How well do first-principles methods describe CsReO4 (Pnma)?

Formation energy: calculated: r²SCAN+rVV10 -2.07 eV/atom; r2SCAN meta-GGA -2.056 eV/atom; PBE0 -1.889 eV/atom | expt.: -1076 kJ/mol, or -1.859 eV/atom (formation enthalpy, 298 K); -1104 kJ/mol, or -1.907 eV/atom (formation enthalpy, evaluated thermochemical data)
Density: calculated: PBE0 4.62 g/cm³; r²SCAN+rVV10 5.46 g/cm³; r2SCAN meta-GGA 5.15 g/cm³ | expt.: 4.99 g/cm³ (orthorhombic H0_4)